Crystal, Space group, System, Method, Result, experiment
Nb1 Ta2, I4/mmm, -, LAK, density of states within about 0.2 eV of the Fermi level 1.408 states/eV per atom; mean Fermi velocity 4.788 10⁵ m/s, -
Al1 Mo4 Ti5, P4/mmm, -, vdW-DF, density of states within about 0.2 eV of the Fermi level 1.333 states/eV per atom, -
Pd3 W1, I4/mmm, at the lattice parameters of NbPd₃, r2SCAN, density of states within about 0.2 eV of the Fermi level 0.655 states/eV per atom; mean Fermi velocity 4.007 10⁵ m/s, -
1T-titanium diselenide, -, under uniaxial strain of +2.4% in the [112̄0] direction, N12-SX, density of states within about 0.2 eV of the Fermi level 0.079 states/eV per atom, -
C2 Ta1 V1, R3̄m, at the lattice parameters of HfTaC₂, LDA, density of states within about 0.2 eV of the Fermi level 0.490 states/eV per atom; mean Fermi velocity 4.169 10⁵ m/s, -
ZnLa2, Cmcm, on the lattice of MgLa2, r2SCAN, density of states within about 0.2 eV of the Fermi level 1.133 states/eV per atom, -
ordered Zr₀.₅Ti₁.₅Ge, I4mm, -, HSE06, density of states within about 0.2 eV of the Fermi level 0.747 states/eV per atom, -
Ag2 Ba1 Rh1, R3̄m, -, PBEsol, density of states within about 0.2 eV of the Fermi level 0.524 states/eV per atom; mean Fermi velocity 4.843 10⁵ m/s; shear modulus (Hill average) 21.49 GPa; Young's modulus (Hill average) 57.26 GPa; elastic constant C11 140.6 GPa; elastic constant C12 54.51 GPa, -
Ag1 In2 Sc3, P4/mmm, -, r2SCAN, "density of states within about 0.2 eV of the Fermi level 0.749 states/eV per atom; Drude plasma energy (mean over directions) 3.165 eV; Drude plasma energy (in the basal plane) 3.183 eV; Drude plasma energy (along c) 3.131 eV; resistivity times mean free path, ρλ (mean over directions) 18.23 10⁻¹⁶ Ω m²; resistivity times mean free path, ρλ (in the basal plane) 18.54 10⁻¹⁶ Ω m²", -
Ba5 In1, P4/mmm, +2.4% biaxial strain parallel to (100), AM05, density of states within about 0.2 eV of the Fermi level 1.485 states/eV per atom, -
As1 Cu1 Ge1 Se1, R3m, -, r²SCAN-L, density of states within about 0.2 eV of the Fermi level 0.150 states/eV per atom, -
TaNi, P4/mmm, on the lattice of TaPt, WC, density of states within about 0.2 eV of the Fermi level 1.007 states/eV per atom; mean Fermi velocity 3.889 10⁵ m/s; largest spin moment on one atom 0.000 μB, -
O2 Ru2 S4 Sr1, C2, -2% biaxial strain parallel to (001), AM05, density of states within about 0.2 eV of the Fermi level 0.568 states/eV per atom, -
Al1 Sc1 Zr2, P4/mmm, -, r2SCAN, "density of states within about 0.2 eV of the Fermi level 0.984 states/eV per atom; Drude plasma energy (mean over directions) 3.396 eV; Drude plasma energy (in the basal plane) 3.308 eV; Drude plasma energy (along c) 3.566 eV; resistivity times mean free path, ρλ (mean over directions) 14.62 10⁻¹⁶ Ω m²; resistivity times mean free path, ρλ (in the basal plane) 14.79 10⁻¹⁶ Ω m²", -
Ru5 Si4 Ta1, P4/mmm, under 2 GPa, HSE06, density of states within about 0.2 eV of the Fermi level 0.292 states/eV per atom, -
Ir5 P1 Zr1, P4/mmm, -, r2SCAN, density of states within about 0.2 eV of the Fermi level 0.435 states/eV per atom, -
Au1 Sc1 Zn1 Zr1, P4mm, -, HSE06, density of states within about 0.2 eV of the Fermi level 0.861 states/eV per atom; mean Fermi velocity 2.586 10⁵ m/s, -
Ag1 Pd1 Sn1 Zr1, F4̄3m, -, HSE12s, density of states within about 0.2 eV of the Fermi level 0.313 states/eV per atom; mean Fermi velocity 7.499 10⁵ m/s; shear modulus (Hill average) 24.61 GPa; Young's modulus (Hill average) 69.56 GPa; elastic constant C11 137.8 GPa; elastic constant C12 131.1 GPa, -
GaAl3N3As, R3m, -, HSE06, density of states within about 0.2 eV of the Fermi level 0.115 states/eV per atom, -
Ag1 Cd1 Y2, P4/mmm, -, LDA, density of states within about 0.2 eV of the Fermi level 1.020 states/eV per atom; mean Fermi velocity 2.727 10⁵ m/s, -
Pt2CoAl3, P4/mmm, +1.5% uniaxial strain along [110], HISS, density of states within about 0.2 eV of the Fermi level 0.206 states/eV per atom, -
B1 N3 Zr4, Pm3̄m, -, LDA+SOC, density of states within about 0.2 eV of the Fermi level 0.323 states/eV per atom, -
Co4 Ga1 Y1, F4̄3m, -, rMS-RPBEl, density of states within about 0.2 eV of the Fermi level 1.109 states/eV per atom; spin polarisation near the Fermi level -48.47 %; largest spin moment on one atom 1.232 μB, "Co4 Ga1 Y1 (alloy, P6/mmm): ordered moment = 1 μB (for Co, 293 K, neutron powder diffraction)"
Nb1 Ru2 Ta2 W1, Cmmm, -, r²SCAN-L, density of states within about 0.2 eV of the Fermi level 0.707 states/eV per atom, -